DFT results

crystal, symmetry, system, functional, remark, highest-frequency Γ mode without LO–TO splitting [cm⁻¹], experimental value
AuMn2FeO4, Pmmm, -, MACE-MPA-0 (machine-learned potential), without LO-TO splitting, 532, -
L12 Pt3Zn, Pm-3m, in the Pt3Ag lattice, GGA-PBEsol, without LO-TO splitting, 175, -
Sr6SiGeO2, Imm2, -, SevenNet-l3i5 (machine-learned potential), without LO-TO splitting, 272, -
Sb2SSeTe, -, "isolated sheet, both in-plane lattice constants changed by +3%", MACE-MPA-0 (machine-learned potential), without LO-TO splitting, 205, -
Sb2Te3, R-3m, +4.5% uniaxial strain along [11-20], PBE+D3(BJ), without LO-TO splitting, 161, "unstrained Sb2Te3 (rhombohedral, R-3m): highest zone-centre phonon 165 cm⁻¹ (Raman spectroscopy)"
SrPbZr2O6, Pmm2, -, GGA-PBE, without LO-TO splitting, 709, -
zinc-blende GaN, F-43m, -, GGA-PBEsol, without LO-TO splitting, 537, highest zone-centre phonon 552 cm⁻¹
RbAu5, P6/mmm, -, MACE-MPA-0 (machine-learned potential), without LO-TO splitting, 154, -
W2MoO9, Cmmm, -, PET-MAD-S 1.6 (machine-learned potential), without LO-TO splitting, 927, -
SiGe, P3m1, -, GFN1-xTB (tight binding), without LO-TO splitting, 429, "Si0.5Ge0.5 (diamond-type random alloy, Fd-3m): highest zone-centre phonon 490 cm⁻¹ (film, 300 K, Raman scattering)"
IrInP, F-43m, -, LDA, without LO-TO splitting, 192, -
InScN2, P3m1, -, PET-OMAD-S (machine-learned potential), without LO-TO splitting, 574, -